According to optB86b-vdW+U, ordered MgS0.5Se0.5 (R3m) has a V/N of 24.5 Å³ per atom.
According to RPBE, CdCuS2 (P-4m2) has a V/N of 22.5 Å³ per atom.
At the SevenNet-l3i5 (machine-learned potential) level, Nb5MoC3N3 (P3m1) (+1.5% biaxial strain in the (0001) plane) shows a V/N of 11.2 Å³ per atom.
According to MACE-MPA-0 (machine-learned potential), BaPbTi2O6 (I4mm) (remark: doubtful: it relaxed to a cell whose proportions differ from the given one's by over 8%) has a V/N of 13.8 Å³ per atom.
According to r²SCAN, In2Ge2O7 (indium digermanate) (Fd-3m) (-1% biaxial strain parallel to (001)) has a V/N of 10.4 Å³ per atom. Experimentally, unstrained In2Ge2O7 (C2/m) has a volume of 12.54 Å³/atom (diffraction).
According to MEAM (force field), FePd (iron palladium) (Pm-3m) (remark: not the ground state) has a V/N of 13.1 Å³ per atom.
According to r²SCAN, ordered SnS0.4Se0.6 (R-3m) (-3% [100] uniaxial strain) has a V/N of 25.8 Å³ per atom.
According to GGA-PBEsol, HfGaAs2F (P-6m2) has a V/N of 20.2 Å³ per atom.
According to GGA-PBEsol, Ga5Al2SbAs6 (R3m) has a V/N of 23.6 Å³ per atom.
At the r²SCAN level, δ′-NbN (P63/mmc) (-0.5% biaxial strain in the (0001) plane) shows a V/N of 10.6 Å³ per atom. Experimentally, unstrained NbN (P63/mmc) has a volume of 10.55 Å³/atom (diffraction).
At the GGA-PBE level, ordered Sn0.375Ge0.625 (P3m1) (-1% [1-100] uniaxial strain) shows a V/N of 28.2 Å³ per atom.
At the PBEsol+D3(BJ) level, Au4OS (P-43m) shows a V/N of 19.6 Å³ per atom.
At the SevenNet-0+D3(BJ) (machine-learned potential) level, AgLi2F3 (C2/m) shows a V/N of 10.7 Å³ per atom.
At the GFN1-xTB (tight binding) level, ordered In0.2Al0.8P (R3m) shows a V/N of 22.5 Å³ per atom.
At the GGA-PBE level, Nd2Mn3FeGe4 (P-4m2) shows a V/N of 17.5 Å³ per atom.
At the rigid-ion Morse (force field) level, ZrGe3O8 (Cmmm) shows a V/N of 10.2 Å³ per atom.
According to PET-OMat-S (machine-learned potential), ordered Ti0.75Zr0.25Si (Pmmm) (-0.8% biaxial strain parallel to (010)) has a V/N of 15.5 Å³ per atom.
At the PET-MAD-S 1.6 (machine-learned potential) level, SiO2 (Pna21) (-2.25% uniaxial strain along [001]) shows a V/N of 14.5 Å³ per atom. Experimentally, unstrained SiO2 (P3221) has a volume of 12.57 Å³/atom (diffraction).
At the GGA-PBEsol level, ordered AlP0.75Sb0.25 (Cm) shows a V/N of 22.4 Å³ per atom.
According to SevenNet-l3i5 (machine-learned potential), Nb2TaPO10 (P4mm) has a V/N of 17.1 Å³ per atom.
According to GGA-PBEsol, AlIn2P3 (P3m1) has a V/N of 23.7 Å³ per atom.
At the bond-order (force field) level, ordered CdSe0.5Te0.5 (P-4m2) shows a V/N of 30.6 Å³ per atom.
According to GGA-PBEsol, NiRu3Li4O8 (R-3m) has a V/N of 9.0 Å³ per atom.
According to GGA-PBEsol, NiPt3GeSi3 (Pm) has a V/N of 14.5 Å³ per atom.